Computed values

ZrTiN2 (space group R-3m) was studied in LDA, where its cell length a equals 3.088 Å, its unit-cell parameter c equals 15.08 Å, its density ρ equals 6.685 g/cc, its average nearest-neighbor distance ⟨dNN⟩ equals 2.156 Å, its minimum distance from Ti to its nearest neighbors equals 2.130 Å and its maximum first-shell bond length around titanium equals 2.130 Å. In3Cu5O4 (space group C2) ((100) in-plane biaxial strain of +0.75%) was studied in PBE, where its cell length a equals 6.219 Å, its lattice parameter b equals 7.453 Å, its unit-cell parameter c equals 9.287 Å, its density ρ equals 5.647 g/cc, its average nearest-neighbor distance ⟨dNN⟩ equals 1.984 Å and its minimum distance from Cu to its nearest neighbors equals 1.839 Å. Within r²SCAN, Ba10InAl10Bi (space group Pmm2) ((001) in-plane biaxial strain of +0.8%) is found to have a cell length a of 6.123 Å, a lattice parameter b of 11.37 Å, a unit-cell parameter c of 10.51 Å, a density ρ of 4.465 g/cc, an average nearest-neighbor distance ⟨dNN⟩ of 3.183 Å and a minimum distance from Bi to its nearest neighbors of 3.538 Å. Within PBEsol, Fe2Pt3Co3 (space group P4mm) ((001) in-plane biaxial strain of +1.6%) is found to have a cell length a of 3.796 Å, a unit-cell parameter c of 7.038 Å, a density ρ of 14.31 g/cc, an average nearest-neighbor distance ⟨dNN⟩ of 2.511 Å, a minimum distance from Pt to its nearest neighbors of 2.546 Å and a maximum first-shell bond length around platinum of 2.783 Å. Pt3Cd3Ga2 (space group Pmm2) (under 8 GPa) was studied in PBEsol, where its cell length a equals 4.360 Å, its lattice parameter b equals 5.643 Å, its unit-cell parameter c equals 5.104 Å, its density ρ equals 14.04 g/cc, its average nearest-neighbor distance ⟨dNN⟩ equals 2.726 Å and its minimum distance from Cd to its nearest neighbors equals 2.737 Å. PdPtSbBi (space group P3m1) was studied in PBEsol, where its cell length a equals 4.216 Å, its unit-cell parameter c equals 5.556 Å, its density ρ equals 12.27 g/cc and its average nearest-neighbor distance ⟨dNN⟩ equals 2.752 Å. TiTaO4 (space group Cmmm) (under 15 GPa) was studied in PBEsol, where its cell length a equals 6.501 Å, its lattice parameter b equals 6.615 Å, its unit-cell parameter c equals 2.926 Å, its density ρ equals 7.728 g/cc, its average nearest-neighbor distance ⟨dNN⟩ equals 1.948 Å and its mean distance d_avg of the 6 nearest atoms from the Ti site equals 1.947 Å. Within r²SCAN+rVV10, Si2C3 (space group R3m) (under 6 GPa) is found to have a cell length a of 2.768 Å, a unit-cell parameter c of 41.49 Å, a density ρ of 3.338 g/cc, an average nearest-neighbor distance ⟨dNN⟩ of 1.727 Å, a minimum distance from Si to its nearest neighbors of 1.760 Å and a maximum first-shell bond length around silicon of 2.356 Å. BaInP (space group I41md) (at 3 GPa) was studied in PBEsol, where its cell length a equals 4.688 Å, its unit-cell parameter c equals 14.81 Å, its density ρ equals 5.779 g/cc, its average nearest-neighbor distance ⟨dNN⟩ equals 2.784 Å, its minimum distance from Ba to its nearest neighbors equals 3.296 Å and its maximum first-shell bond length around barium equals 3.593 Å. Ag5CuSn2 (space group Pmm2) (ε_[100] = +1.5%, uniaxial) was studied in r²SCAN, where its cell length a equals 4.789 Å, its lattice parameter b equals 5.857 Å, its unit-cell parameter c equals 5.175 Å, its density ρ equals 9.613 g/cc, its average nearest-neighbor distance ⟨dNN⟩ equals 2.885 Å and its minimum distance from Cu to its nearest neighbors equals 2.899 Å. Within PBEsol, In3GaP3Sb (space group Pm) (ε_[010] = +1%, uniaxial) is found to have a cell length a of 7.244 Å, a lattice parameter b of 4.220 Å, a unit-cell parameter c of 7.281 Å, a density ρ of 4.966 g/cc, an average nearest-neighbor distance ⟨dNN⟩ of 2.504 Å and a minimum distance from P to its nearest neighbors of 2.406 Å. Ti6Ni7Ga16 (space group Fm-3m) (under 1.5 GPa) was studied in PBEsol, where its cell length a equals 11.67 Å, its density ρ equals 7.579 g/cc, its average nearest-neighbor distance ⟨dNN⟩ equals 2.463 Å, its minimum distance from Ni to its nearest neighbors equals 2.403 Å, its maximum first-shell bond length around nickel equals 2.542 Å and its change in cell volume equals -1.050 %. HfZrSe2Te2 (space group P-3m1) ((0001) in-plane biaxial strain of +3%) was studied in r²SCAN+D3(BJ), where its cell length a equals 3.980 Å, its unit-cell parameter c equals 12.77 Å, its density ρ equals 6.473 g/cc, its average nearest-neighbor distance ⟨dNN⟩ equals 2.807 Å, its minimum distance from Te to its nearest neighbors equals 2.880 Å and its maximum first-shell bond length around tellurium equals 2.880 Å. In experiments on TiSi2 (Fddd), a = 4.8, b = 8.27, c = 8.55 Å (quoted from Rosenkranz and Frommeyer, on the paper's own axes). In experiments on unstrained TiSi2 (C54, Fddd), the density is 4.04 g/cm³. C54 TiSi2 (ε_[010] = +2%, uniaxial) was studied in PBEsol, where its cell length a equals 4.760 Å, its lattice parameter b equals 8.356 Å, its unit-cell parameter c equals 8.503 Å, its density ρ equals 4.087 g/cc, its average nearest-neighbor distance ⟨dNN⟩ equals 2.527 Å and its minimum distance from Si to its nearest neighbors equals 2.520 Å. Within PBEsol, MgAlCH (space group P4/mmm) is found to have a cell length a of 3.022 Å, a unit-cell parameter c of 4.325 Å, a density ρ of 2.704 g/cc, an average nearest-neighbor distance ⟨dNN⟩ of 2.137 Å, a minimum distance from Al to its nearest neighbors of 2.137 Å and a maximum first-shell bond length around aluminum of 2.162 Å. Within r²SCAN, KBiZr2O6 (space group Fm-3m) (remark: doubtful) is found to have a cell length a of 8.270 Å. When unstrained In6WO12 (R-3) is measured, a = 9.494, c = 8.952 Å. In6WO12 (space group R-3) ((0001) in-plane biaxial strain of +4.5%) was studied in PBEsol, where its cell length a equals 9.940 Å, its unit-cell parameter c equals 8.623 Å, its density ρ equals 7.190 g/cc, its average nearest-neighbor distance ⟨dNN⟩ equals 2.067 Å, its minimum distance from W to its nearest neighbors equals 1.938 Å and its maximum first-shell bond length around tungsten equals 1.938 Å. Within PBEsol, TiVC2 (space group R-3m) is found to have a cell length a of 2.974 Å, a unit-cell parameter c of 14.61 Å, a density ρ of 5.468 g/cc and an average nearest-neighbor distance ⟨dNN⟩ of 2.093 Å. SnMoS2Se2 (space group P3m1) was studied in rev-vdW-DF2, where its cell length a equals 3.551 Å, its unit-cell parameter c equals 12.00 Å, its density ρ equals 5.536 g/cc and its average nearest-neighbor distance ⟨dNN⟩ equals 2.552 Å. Au6CSi2 (space group P-62m) (under 16 GPa) was studied in PBEsol, where its cell length a equals 7.319 Å, its unit-cell parameter c equals 2.781 Å, its density ρ equals 16.09 g/cc, its average nearest-neighbor distance ⟨dNN⟩ equals 2.447 Å, its minimum distance from C to its nearest neighbors equals 2.259 Å and its maximum first-shell bond length around carbon equals 2.259 Å. Within PBEsol, VTiO3 (space group Pm-3m) (under 4 GPa) is found to have a cell length a of 3.769 Å, a density ρ of 4.553 g/cc and an average nearest-neighbor distance ⟨dNN⟩ of 2.041 Å. Within PBEsol, LaScGe (space group I4/mmm) is found to have a cell length a of 4.306 Å, a unit-cell parameter c of 16.04 Å, a density ρ of 5.729 g/cc and an average nearest-neighbor distance ⟨dNN⟩ of 2.980 Å. As measured, VNi2 (Immm) has a = 2.559, b = 3.549, c = 7.641 Å (diffraction, on the paper's own axes). Pt2Mo-type VNi2 (space group Immm) was studied in PBEsol, where its cell length a equals 2.495 Å, its lattice parameter b equals 3.521 Å, its unit-cell parameter c equals 7.503 Å, its density ρ equals 8.479 g/cc and its average nearest-neighbor distance ⟨dNN⟩ equals 2.487 Å. As measured, unstrained HfSe2 (CdI2 type, P-3m1) has a = 3.748 Å. As measured, unstrained HfSe2 (P-3m1) has a density of 7.46 g/cm³. Within PBE+D3(BJ), 1T-HfSe2 (space group P-3m1) ((0001) in-plane biaxial strain of -1%) is found to have a cell length a of 3.679 Å, a unit-cell parameter c of 6.089 Å, a density ρ of 7.829 g/cc, an average nearest-neighbor distance ⟨dNN⟩ of 2.661 Å, a minimum distance from Se to its nearest neighbors of 2.661 Å and a maximum first-shell bond length around selenium of 2.661 Å. W2Mo2SSe7 (space group P3m1) ((0001) in-plane biaxial strain of -0.5%) was studied in PBE+D3(BJ), where its cell length a equals 3.246 Å, its unit-cell parameter c equals 25.41 Å, its density ρ equals 8.195 g/cc, its average nearest-neighbor distance ⟨dNN⟩ equals 2.508 Å, its minimum distance from W to its nearest neighbors equals 2.419 Å and its maximum first-shell bond length around tungsten equals 2.537 Å. Eu2SnP2 (space group Ibam) was studied in PBE+U, where its cell length a equals 7.764 Å, its lattice parameter b equals 11.82 Å and its unit-cell parameter c equals 6.265 Å. Within PBEsol, Pd2Ni2SiGe3 (space group Pm) ((001) in-plane biaxial strain of +1%) is found to have a cell length a of 5.531 Å, a lattice parameter b of 3.493 Å, a unit-cell parameter c of 5.913 Å, a density ρ of 8.376 g/cc, an average nearest-neighbor distance ⟨dNN⟩ of 2.379 Å and a minimum distance from Pd to its nearest neighbors of 2.378 Å. BaSrTi2O6 (space group Amm2) was studied in PBE, where its cell length a equals 7.918 Å, its lattice parameter b equals 5.692 Å, its unit-cell parameter c equals 5.727 Å, its density ρ equals 5.362 g/cc, its average nearest-neighbor distance ⟨dNN⟩ equals 2.062 Å and its minimum distance from Sr to its nearest neighbors equals 2.663 Å. Ti2P2As3I3 (space group Cm) (ε_[010] = -3%, uniaxial) was studied in PBE+D3(BJ), where its cell length a equals 6.934 Å, its lattice parameter b equals 10.77 Å, its unit-cell parameter c equals 6.820 Å, its density ρ equals 5.272 g/cc, its average nearest-neighbor distance ⟨dNN⟩ equals 2.438 Å and its minimum distance from As to its nearest neighbors equals 2.247 Å. Within PBE+U, Co11ZnO16 (space group P-4m2) is found to have a cell length a of 5.757 Å and a unit-cell parameter c of 8.140 Å. Within PBEsol, OsTcO6 (space group P4/mmm) (under 4 GPa) is found to have a cell length a of 5.239 Å, a unit-cell parameter c of 3.699 Å, a density ρ of 6.282 g/cc, an average nearest-neighbor distance ⟨dNN⟩ of 1.849 Å, a minimum distance from Os to its nearest neighbors of 1.849 Å and a change in cell volume of -1.578 %. Within PBE+U, Mn3Fe2TiO8 (space group C2/m) is found to have a cell length a of 19.83 Å, a lattice parameter b of 6.183 Å, a unit-cell parameter c of 5.401 Å and a conventional-cell β of 99.70 degrees.